DFT results

At the DFT-r2SCAN level, Al7Ge2Si7 (P3m1) shows a computed band-gap energy of 0.00 eV.
At the GFN1-xTB (tight binding) level, HfSi5N8 (I-4) (remark: without LO-TO splitting) shows a highest Γ-point phonon frequency of 855 1/cm.
According to vdW-DF-cx, WNbS3Te (P-6m2) (remark: doubtful) has a N(E) within ~0.4 eV of E_F of 0.399 states/eV per atom.
At the DFT-PBE level, IrSn2 intermetallic (Fm-3m) (at 4 GPa) shows a lowest zone-centre optic mode frequency (negative when imaginary) of 152.9 1/cm.
According to PBE+U, the silver copper vanadium oxide AgCu2VO4 (C2/c) has a formation energy from the elements of -1.34 eV per atom.
According to DFT-PBE, TeO2Se (P4/mmm) has a volume of 21.4 Å3/atom.
At the DFT (LDA) level, the titanium zirconium nitride Ti3ZrN2 (Amm2) (at 15 GPa) shows a N(E) within ~0.2 eV of E_F of 0.485 states/eV per atom.
According to DFT-PBE, the lanthanum yttrium lutetium oxide LaYLu2O6 (P-3m1) has a volume of 15.7 Å3/atom.
At the DFT-PBEsol level, the manganese chromium titanium oxide MnCr2TiO6 (R3) shows a ρ of 5.063 g/cm^3, a mean nearest-neighbour distance of 1.930 angstrom, a lattice parameter a of 5.034 angstrom, a c of 13.58 angstrom and a mean distance d_avg of the 6 nearest atoms from the Cr site of 1.971 angstrom.
According to DFT-PBE, G-phase Zr6Ni16Si7 has a computed band gap on the k-point mesh, which may exceed the true gap (0 if below 0.1 eV) of 0.00 eV.
According to RPBE, hcp Ta (P63/mmc) has a N(E) within ~0.2 eV of E_F of 1.363 states/eV per atom.
According to DFT-PBEsol, the bismuth iron oxide BiFeO3 (R3c) (-1.5% biaxial strain in the (0001) plane, other dimensions held) (remark: not the ground state) has a mean nearest-neighbour distance of 2.012 angstrom, a shortest Fe nearest-neighbour distance of 1.921 angstrom and a maximum first-shell bond length around iron of 1.956 angstrom.
At the PET-OMAD-S (machine-learned potential) level, TiTaN2 (P4/mmm) shows a formation energy from the elements of -1.55 eV per atom.
At the LAK level, the lanthanum manganese silicide LaMn2Si2 (I4/mmm) shows a computed band-gap energy of 0.00 eV.
At the DFT-PBE level, Ti3GeO8 (P4/mmm) (on the lattice of Hf3GeO8) shows a mean nearest-neighbour distance of 2.176 angstrom and a mean distance d_avg of the 8 nearest atoms from the Ti site of 2.176 angstrom.
At the DFT-PBE level, the erbium nickel silicide ErNiSi4 (Pbam) shows a formation energy from the elements of -0.24 eV per atom.
At the r2SCAN+rVV10 level, Nd2CuO4 (I4/mmm) shows a magnetic moment of 0.83 μB/atom.
At the DFT-r2SCAN level, the hafnium niobium titanium carbide Hf2NbTi3C6 (C2/m) (-2.4% biaxial strain in the (001) plane) shows a maximum first-shell bond length around titanium of 2.249 angstrom and an out-of-plane strain ε_⊥ for the (001) orientation of 1.189 %.
At the DFT-PBEsol level, LaZn intermetallic (Pm-3m) shows a volume of 25.1 Å3/atom. In the lab, it shows a volume of 26.37 Å³/atom (diffraction).
According to vdW-DF2, SrCuSb (P63/mmc) (+3% biaxial strain in the (0001) plane) has a volume of 30.1 Å3/atom.
At the DFT-r2SCAN level, Bi2Ru2O7 (Fd-3m) (-0.5% biaxial strain in the (110) plane) shows a volume of 12.3 Å3/atom.
According to HSE06@PBE, the tantalum molybdenum rhenium sulfide TaMo2ReS8 (Pmm2) (-1% biaxial strain in the (010) plane) has a computed band-gap energy of 1.04 eV.
According to GFN1-xTB (tight binding), the gallium aluminum phosphide GaAlP2 (P3m1) has a volume of 21.9 Å3/atom.
According to vdW-DF, CdZrCSe (P3m1) (remark: doubtful) has an electron effective mass of 2.70 m0.